Calculated properties

Na2SiO3 (Cmc21), -2.4% biaxial strain in the (010) plane by revPBE -> theoretical band gap 4.38 eV
chromite (FeCr2O4), +2% (001) biaxial strain, out-of-plane dimension fixed by DFT (PBEsol) -> theoretical band gap 0.00 eV [observed: unstrained FeCr2O4 (Fddd): band gap = 2.5 eV (single crystal, 10 K, optical conductivity onset from reflectivity)]
Si7C (C2/m), (001) biaxial strain, ε = +0.75% by r2SCAN meta-GGA -> volume 17.5 Å³/atom
CdB2CGe (Pmn21) by DFT (PBEsol) -> formation energy 0.55 eV/atom
BaZnNF (P4/nmm) by SevenNet-0 (machine-learned potential) -> volume 16.8 Å³/atom
VTi3Si2Ge2 (Pm) by DFT (PBE) -> density of states within about 0.2 eV of the Fermi level 0.541 states/eV per atom
BaLaFe2O6 (barium lanthanum iron oxide) (Fm-3m), -3% [111] uniaxial strain by WC -> density of states within about 0.2 eV of the Fermi level 0.316 states/eV per atom, spin polarisation near the Fermi level -43.33 %, largest spin moment on one atom 2.838 μB
ordered MoS1.25Se0.75 (Pm), (001) biaxial strain, ε = -1.6% by GFN1-xTB (tight binding) (remark: doubtful: it relaxed to a cell whose proportions differ from the given one's by over 8%) -> energy relative to the unstrained cell 5.307 meV/atom, mean in-plane stress, positive in tension -2.913 GPa
ordered Sc0.5Ga0.5N (R-3m), at a pressure of 12 GPa by MACE-MPA-0+D3(BJ) (machine-learned potential) -> volume 9.8 Å³/atom
LiInPtSn (F-43m) by PET-MAD-S 1.6 (machine-learned potential) -> shear modulus (Hill average) 16.92 GPa, Young's modulus (Hill average) 47.78 GPa, elastic constant C11 98.28 GPa, elastic constant C12 86.18 GPa, elastic constant C44 32.65 GPa, Poisson's ratio (Hill average) 0.412
WCrO4 (tungsten chromium oxide) (Immm) by PET-OMat-S (machine-learned potential) (remark: doubtful: it relaxed to a cell whose proportions differ from the given one's by over 8%) -> shear modulus (Hill average) 100.0 GPa, Young's modulus (Hill average) 258.2 GPa, Poisson's ratio (Hill average) 0.290, longitudinal speed of sound in a polycrystal 6.786 km/s, transverse speed of sound in a polycrystal 3.688 km/s, elastic Debye temperature 546.2 K
BC8 Si by spline MEAM (force field) -> bulk modulus 165 GPa [observed: bulk modulus = 117 GPa (Si-III (bc8), pressure derivative fixed at 5, compression)]
alpha-berlinite (AlPO4), shear strain of +3.6% between the [1-100] and [11-20] directions by mBJ -> theoretical band gap 8.47 eV [observed: unstrained AlPO4 (phase not stated): optical gap = 8.1 eV]
Sn3Hf3P5N3 (P-6) by RPBE (remark: doubtful: it includes the strain energy of another functional's geometry) -> formation energy -0.23 eV/atom
Ta-Nb-Ti-Co compound TaNb2TiCo8 (P3m1), +1.5% [0001] uniaxial strain by r2SCAN meta-GGA (remark: doubtful) -> magnetic moment 0.94 μB/atom
ordered Mo0.5W0.5Te2 (P-6m2) by GLLB-SC (remark: doubtful) -> electron effective mass 0.83 m_e
HfZr2N3 (hafnium zirconium nitride) (C2/m), -3% [001] uniaxial strain by TPSS -> density of states within about 0.4 eV of the Fermi level 0.312 states/eV per atom
Hg4ZnTe5 (I-4m2), +0.75% biaxial strain in the (110) plane by DFT (PBE) -> volume 35.6 Å³/atom
HfZr2S6 (hafnium zirconium sulfide) (P-3m1), shear strain of +1.5% between the [1-100] and [11-20] directions by rev-vdW-DF2 (remark: doubtful) -> electron effective mass 0.58 m_e
ordered Cs3Cd0.5Zn0.5Br5 (I-42m), +3% (001) biaxial strain, out-of-plane dimension fixed by DFT (PBE) -> mean distance to the nearest neighbour 3.072 Å, shortest distance from Br to its first shell of neighbours 2.447 Å, longest distance from Br to its first shell of neighbours 4.670 Å
NbCr2Si6 (C222), -2% biaxial strain in the (001) plane by DFT (PBE) -> longest distance from Cr to its first shell of neighbours 2.627 Å, strain normal to the (001) plane 0.983 %
Li4Sr (P63/mmc) by DFT (PBE) -> density of states within about 0.4 eV of the Fermi level 0.638 states/eV per atom
Mn-Cd-Sn compound Mn2Cd2Sn (P-4) by DFT (PBE) -> theoretical gap between filled and empty bands at the mesh's k-points, which can be wider than the band gap (0 if under 0.1 eV) 0.00 eV
Co-Pt-Cu compound CoPtCu (P3m1), (0001) biaxial strain, ε = -1.6% by DFT-LDA -> theoretical band gap 0.00 eV
ordered Sn0.25Ge0.75Te (C2/m) by PET-MAD-S 1.6 (machine-learned potential) -> shear modulus (Hill average) 29.92 GPa, Young's modulus (Hill average) 72.60 GPa [observed: Sn0.25Ge0.75Te (alloy, R3m): shear modulus = 16.5 GPa (resonant ultrasound spectroscopy at room temperature), Young's modulus = 42.9 GPa (resonant ultrasound spectroscopy at room temperature)]
cubic CoGe by DFT (PBE) -> volume 12.5 Å³/atom
Pt3Cd3SnSb (platinum cadmium tin antimonide) (Pm), +2% (100) biaxial strain, out-of-plane dimension fixed by DFT (PBE) -> mean distance to the nearest neighbour 2.744 Å, shortest distance from Sn to its first shell of neighbours 2.649 Å, longest distance from Sn to its first shell of neighbours 2.819 Å
CdHg2Zn3O6 (cadmium mercury zinc oxide) (Cm) by PBE+D3 -> volume 14.7 Å³/atom
NbTi3O8 (niobium titanium oxide) (C2/m), (001) biaxial strain, ε = +1.5% by revTPSS -> largest spin moment on one atom 0.239 μB
In3Ga2AlAs6 (indium gallium aluminum arsenide) (P-4m2) by PET-OMAD-S+D3(BJ) (machine-learned potential) -> shear modulus (Hill average) 28.77 GPa, Young's modulus (Hill average) 75.02 GPa, elastic constant C11 110.2 GPa, elastic constant C12 29.35 GPa, elastic constant C13 51.36 GPa, elastic constant C33 89.72 GPa
rhombohedral Bi (R-3m), at a pressure of 3 GPa by DFT (PBE) (remark: doubtful) -> resistivity times mean free path, ρλ (along c) 121.6 10⁻¹⁶ Ω m²
ordered Ge0.5Si0.5O2 (Cmmm), (001) biaxial strain, ε = +2% by DFT (PBEsol) -> longest distance from Si to its first shell of neighbours 1.846 Å, strain normal to the (001) plane -1.060 %